Computed values

When Mo1 Ru3 [P63/mmc] is calculated with isotropic Eliashberg theory in r2SCAN, the T_c (isotropic Migdal–Eliashberg) is 7.8 K.

When Ba1 Cd4 Ge2 [Cmmm] is calculated with isotropic Eliashberg theory in r2SCAN, the T_c (isotropic Migdal–Eliashberg) is 0.2 K.

We ran isotropic Eliashberg theory in PBEsol on hexagonal Pd2Ge [P-62m] and found that its T_c (isotropic Migdal–Eliashberg) is 0.0 K.

We ran isotropic Eliashberg theory in r2SCAN on ordered ScSe0.5S0.5 [R-3m] and found that its T_c (isotropic Migdal–Eliashberg) is 1.2 K.

When Zr3GeO [Cmcm] is calculated with isotropic Eliashberg theory in r2SCAN, the T_c (isotropic Migdal–Eliashberg) is 0.0 K.

We ran isotropic Eliashberg theory in r2SCAN on In1 N2 Y3 [P63/mmc] and found that its T_c (isotropic Migdal–Eliashberg) is 1.1 K.

We ran isotropic Eliashberg theory in PBEsol on Ca2InN [Cmcm] and found that its T_c (isotropic Migdal–Eliashberg) is 1.6 K. Experiment gives it a superconducting temperature of 0.6 K (from the heat capacity's jump, on a polycrystal).

When Mg1 N4 Ti3 [Cmmm] is calculated with isotropic Eliashberg theory in PBEsol, the T_c (isotropic Migdal–Eliashberg) is 3.3 K.